How well do first-principles methods describe YbPd (Pm-3m)?

### Band gap
| source | value | notes |
|---|---|---|
| r2SCAN | 0.00 eV | calculated |
| r²SCAN+rVV10 | 0.00 eV | calculated |
| experiment | 0 eV | CsCl-type, a metal, no gap |

### Volume
| source | value | notes |
|---|---|---|
| r²SCAN+rVV10 | 20.39 Å³/atom | calculated |
| r2SCAN | 20.81 Å³/atom | calculated |
| experiment | 20.35 Å³/atom | diffraction |

### Lattice constant a
| source | value | notes |
|---|---|---|
| r2SCAN | 3.464 Å | calculated |
| experiment | 3.44 Å | diffraction |
| experiment | 3.446 Å | polycrystal, 295 K |
| experiment | 3.447 Å | diffraction |

### Formation energy
| source | value | notes |
|---|---|---|
| r2SCAN | -0.826 eV/atom | calculated |
| r²SCAN+rVV10 | -0.832 eV/atom | calculated |
| experiment | -132 kJ/mol, or -0.684 eV/atom | formation enthalpy, Knudsen effusion mass loss and mass spectrometry |